First-principles data

Formula & Symmetry & Case & Functional & Result & expt. \\
\hline
BC8 Si & - & ε_biax = -0.5% in the (111) plane & HSEsol & atomic volume 17.7 Å3/atom & unstrained Si (Ia-3): volume = 18.26 Å³/atom (diffraction) \\
YInSe2 & R-3m, #166 & - & r2SCAN & highest phonon frequency at q = 0 for the cell used in the calculation 200.2 cm⁻¹ & - \\
Ba4AgAu3As2P2 & Imm2, #44 & - & r2SCAN & Ba2Ag2AsP–Ba2Au2AsP mixing energy (P-6m2 endmembers as reference) 1.876 meV/atom & - \\
MgAl2GeO6 & R3, #146 & - & r2SCAN & ρ 4.540 g/cm^3; mean nearest-neighbor separation 1.873 Å; cell parameter a 4.864 Å; c-axis lattice parameter 13.22 Å; ⟨d⟩ from the Ge site to its 6 NNs 1.904 Å & - \\